When As₂Se₃ (C2/m) (-3% strain applied along the [100] axis) is calculated with r2SCAN+D3(BJ), the average volume per atom is 23.5 Å^3/atom. In experiments on unstrained As2Se3 (C2/m), the volume is 23.13 Å³/atom (diffraction).

We ran DFT (r2SCAN) on VRh₇ (Fm-3m) and found that its average volume per atom is 13.6 Å^3/atom.